First-principles data

NaRbS in P4/nmm, #129 by r2SCAN+rVV10 -> bulk elastic modulus 26 GPa
Ge3Te4 in Fd-3m by r2SCAN+rVV10 -> bulk elastic modulus 49 GPa
Al2O4Pb in Ama2, #40 by DFT (r2SCAN) -> bulk elastic modulus 74 GPa
Nd4SbTe3 in I4/mmm, #139 by DFT (r2SCAN) -> bulk elastic modulus 61 GPa
Mn4O8Pb in C2/m, #12 by r2SCAN+U -> bulk elastic modulus 83 GPa
stannite-type Cu2GeS4Zn by DFT (r2SCAN) -> bulk elastic modulus 83 GPa
AlNaS2 in I-42d, #122 by DFT (r2SCAN) -> bulk elastic modulus 39 GPa
CGa2Mn6 in Fm-3m, #225 by DFT (r2SCAN) -> bulk elastic modulus 104 GPa
ErCo2Si2 in I4/mmm by DFT (r2SCAN) -> bulk elastic modulus 164 GPa
Cr2O5P in C2/c, #15 by r2SCAN+U -> bulk elastic modulus 162 GPa
MgZnTeS in P3m1 by DFT (r2SCAN) -> bulk elastic modulus 52 GPa
Li6O6Te in R-3, #148 by DFT (r2SCAN) -> bulk elastic modulus 53 GPa
AlLa in Cmcm, #63 by DFT (r2SCAN) -> bulk elastic modulus 55 GPa
GeSbZr in P4/nmm, #129 by r2SCAN+D4 -> bulk elastic modulus 108 GPa
AsHgSb in R3m, #160 by r2SCAN+rVV10 -> bulk elastic modulus 19 GPa
Ge3Si13 in P1, #1 by DFT (r2SCAN) -> bulk elastic modulus 92 GPa
inverse spinel Ga2MgO4 in Imma, #74 by r2SCAN+rVV10 -> bulk elastic modulus 200 GPa; vs measured: Ga2MgO4 (spinel, Fd-3m): bulk modulus 192 GPa (single crystal, 298 K, calculated from measured stiffnesses)
Cu16Si7Zn6 in Fm-3m, #225 by DFT (r2SCAN) -> bulk elastic modulus 130 GPa
AgHg2GaS4 in I-42m by DFT (r2SCAN) -> bulk elastic modulus 63 GPa
chalcopyrite MgP2Si in I-42d, #122 by DFT (r2SCAN) -> bulk elastic modulus 79 GPa
BiSc4Te3 in R3m, #160 by r2SCAN+rVV10 -> bulk elastic modulus 68 GPa
GeRhSc in Pnma, #62 by DFT (r2SCAN) -> bulk elastic modulus 147 GPa
Mg2P3SbSn2 in C2, #5 by r2SCAN+rVV10 -> bulk elastic modulus 57 GPa
Ca2O4Si in Imma, #74 by DFT (r2SCAN) -> bulk elastic modulus 134 GPa; vs measured: Ca2O4Si (P21/c): bulk modulus 103 GPa (powder)